{"formula": "BaCa4Cd", "sg": "P4/mmm", "case": "-3% biaxial strain in the (001) plane", "xc": "DFT-PBEsol", "remark": "without LO-TO splitting", "highest zone-center phonon [cm⁻¹]": 165}
{"formula": "monoclinic Cd2Si2P3Sb", "sg": "C2", "xc": "DFT-r2SCAN", "remark": "without LO-TO splitting", "highest zone-center phonon [cm⁻¹]": 465}
{"formula": "monoclinic CuHg2AlTe4", "sg": "Cm", "xc": "DFT-r2SCAN", "remark": "without LO-TO splitting", "highest zone-center phonon [cm⁻¹]": 307}
{"formula": "tetragonal Ga2At3", "sg": "I41/amd", "xc": "DFT (LDA)", "remark": "without LO-TO splitting", "highest zone-center phonon [cm⁻¹]": 128}
{"formula": "cubic TiPdNiIn", "sg": "F-43m", "xc": "DFT-PBEsol", "remark": "without LO-TO splitting", "highest zone-center phonon [cm⁻¹]": 201}
{"formula": "tetragonal Ca2MgNAs", "sg": "P4/mmm", "case": "on the lattice of Ca2MgNSb", "xc": "DFT (LDA)", "remark": "without LO-TO splitting", "highest zone-center phonon [cm⁻¹]": 471}
{"formula": "trigonal AgCuF6", "sg": "P312", "xc": "DFT-HSE06", "remark": "without LO-TO splitting", "highest zone-center phonon [cm⁻¹]": 527}
{"formula": "rhombohedral InSb3Se2Te4", "sg": "R3m", "xc": "r2SCAN+D3(BJ)", "remark": "without LO-TO splitting", "highest zone-center phonon [cm⁻¹]": 186}
{"formula": "cubic IrRhZnAl", "sg": "F-43m", "case": "-2.4% biaxial strain in the (110) plane, other dimensions held", "xc": "DFT-PBEsol", "remark": "without LO-TO splitting", "highest zone-center phonon [cm⁻¹]": 360}
{"formula": "Ti2Sn3S7Se3", "sg": "P3m1", "case": "-1.5% uniaxial strain along [11-20]", "xc": "PET-OMAD-S+D3(BJ) (machine-learned potential)", "remark": "without LO-TO splitting", "highest zone-center phonon [cm⁻¹]": 372}
{"formula": "tetragonal Sr2YAgF8", "sg": "I4/mmm", "xc": "PET-MAD-S 1.6+D3(BJ) (machine-learned potential)", "remark": "without LO-TO splitting", "highest zone-center phonon [cm⁻¹]": 425}
{"formula": "tetragonal NbRu2Pt", "sg": "P4/mmm", "case": "+1.12% shear strain between [100] and [001]", "xc": "DFT-HSE06", "remark": "without LO-TO splitting", "highest zone-center phonon [cm⁻¹]": 223}
{"formula": "YMn2Sn2", "sg": "I4/mmm", "xc": "PET-OMat-S (machine-learned potential)", "remark": "not the ground state; without LO-TO splitting", "highest zone-center phonon [cm⁻¹]": 228}
{"formula": "InSe", "sg": "C2/m", "case": "-1.5% biaxial strain in the (100) plane", "xc": "r2SCAN+D3(BJ)", "remark": "doubtful: it relaxed to a cell whose proportions differ from the given one's by over 8%; without LO-TO splitting", "highest zone-center phonon [cm⁻¹]": 222, "measured": "unstrained InSe (γ (3R), R3m): highest zone-centre phonon = 225 cm⁻¹ (single crystal, A1 nonpolar mode, Raman scattering)"}
{"formula": "tetragonal Ta3MnRh4", "sg": "I4/mmm", "xc": "PET-OMat-S (machine-learned potential)", "remark": "without LO-TO splitting", "highest zone-center phonon [cm⁻¹]": 223}
{"formula": "cubic MgSnF6", "sg": "Fm-3m", "xc": "DFT-PBEsol", "remark": "without LO-TO splitting", "highest zone-center phonon [cm⁻¹]": 639}
{"formula": "TiZr5", "sg": "C2/m", "xc": "DFT-r2SCAN", "remark": "without LO-TO splitting", "highest zone-center phonon [cm⁻¹]": 176}
{"formula": "tetragonal AgGaSe2", "sg": "P-4m2", "xc": "DFT-PBEsol", "remark": "without LO-TO splitting", "highest zone-center phonon [cm⁻¹]": 259, "measured": "AgGaSe2 (I-42d): highest zone-centre phonon = 254.8 cm⁻¹ (Raman scattering)"}
{"formula": "tetragonal Hf3Fe2Ni", "sg": "P4/mmm", "case": "+1% uniaxial strain along [100]", "xc": "MACE-MPA-0 (machine-learned potential)", "remark": "without LO-TO splitting", "highest zone-center phonon [cm⁻¹]": 197}
{"formula": "InGaAl2Sb4", "sg": "P-42m", "xc": "DFT (LDA)", "remark": "without LO-TO splitting", "highest zone-center phonon [cm⁻¹]": 324}
{"formula": "ScB4N5", "sg": "I-4m2", "xc": "DFT-r2SCAN", "remark": "without LO-TO splitting", "highest zone-center phonon [cm⁻¹]": 1141}
{"formula": "α-Al4SiC4", "case": "+0.75% uniaxial strain along [11-20]", "xc": "DFT-PBEsol", "remark": "without LO-TO splitting", "highest zone-center phonon [cm⁻¹]": 888}
{"formula": "BaSr3O4", "sg": "Pm-3m", "case": "-1% biaxial strain in the (001) plane", "xc": "DFT-PBEsol", "remark": "without LO-TO splitting", "highest zone-center phonon [cm⁻¹]": 303}
{"formula": "open-framework Si (Si24)", "sg": "Cmcm", "case": "-0.5% biaxial strain in the (010) plane", "xc": "DFT-HSE06", "remark": "without LO-TO splitting", "highest zone-center phonon [cm⁻¹]": 550, "measured": "unstrained Si (diamond cubic, Fd-3m): highest zone-centre phonon = 520 cm⁻¹ (single crystal, micro-Raman)"}
{"formula": "rhombohedral ZnSiO3", "sg": "R3c", "xc": "PET-OMAD-S+D3(BJ) (machine-learned potential)", "remark": "without LO-TO splitting", "highest zone-center phonon [cm⁻¹]": 838}
{"formula": "tetragonal FeSi2", "sg": "P4/mmm", "case": "-2.4% biaxial strain in the (001) plane", "xc": "rev-vdW-DF2", "remark": "without LO-TO splitting", "highest zone-center phonon [cm⁻¹]": 542}
{"formula": "In4AlSb5", "sg": "R3m", "xc": "DFT-PBEsol", "remark": "without LO-TO splitting", "highest zone-center phonon [cm⁻¹]": 304}
{"formula": "cubic Cu6MgAl", "sg": "Fm-3m", "xc": "HISS+SOC", "remark": "without LO-TO splitting", "highest zone-center phonon [cm⁻¹]": 311}
{"formula": "tetragonal VAu", "sg": "P4/nmm", "case": "at 4 GPa", "xc": "DFT-r2SCAN", "remark": "without LO-TO splitting", "highest zone-center phonon [cm⁻¹]": 294}
{"formula": "ZrAl3-type Pd3In", "sg": "I4/mmm", "case": "+2% uniaxial strain along [001], other dimensions held", "xc": "DFT-PBEsol", "remark": "without LO-TO splitting", "highest zone-center phonon [cm⁻¹]": 197}
{"formula": "TaPd", "sg": "P4/nmm", "case": "-3% biaxial strain in the (001) plane", "xc": "HISS", "remark": "without LO-TO splitting", "highest zone-center phonon [cm⁻¹]": 226}
{"formula": "tetragonal ScIn2Al", "sg": "I-4m2", "xc": "DFT-PBEsol", "remark": "without LO-TO splitting", "highest zone-center phonon [cm⁻¹]": 225}